DFT results

Task: estimate the vdW-DF3-opt2 result for Sr3SSe2 (P-3m1).
Answer: E$_f$ -2.22 eV atom⁻¹

Q: What does DFT-PBEsol give for Zn$_2$AuSrGe (I4mm) (on the lattice of CaAuZn2Ge)?
A: The product of resistivity and electron mean free path along the c direction is 12.07 10⁻¹⁶ Ω m².

Q: What does PET-MAD-S 1.6 (machine-learned potential) give for RuW$_3$N$_4$ (P-3m1)?
A: The E$_f$ is -0.12 eV atom⁻¹.

Task: estimate the DFT-r2SCAN result for OsFrF$_6$ (R-3m) (remark: doubtful).
Answer: electron effective mass 5.92 m₀

Task: estimate the PBEsol+DMFT result for Mo$_2$Si (I4/mcm) (+5.4% shear strain between [100] and [001]).
Answer: long-time d-shell moment in the paramagnet (maximum over sites) 0.116 μB, maximum short-time (τ = 0) d-shell moment 1.766 μB and QP mass enhancement 1.120

Q: What does PET-OMat-S (machine-learned potential) give for A15 AuZr$_3$?
A: The mean atomic volume is 21.2 Å^3/atom.
As measured, it has a volume of 20.64 Å³/atom (diffraction).

Q: What does DFT-PBEsol give for MgNa$_2$SbH (P4/mmm)?
A: The mean atomic volume is 19.0 Å^3/atom.

Q: What does DFT-r2SCAN give for cesium nitrate (Pmmn) (+2% biaxial strain in the (100) plane)?
A: The mean atomic volume is 18.0 Å^3/atom.
As measured, unstrained CsNO3 (P31) has a volume of 17.70 Å³/atom (diffraction).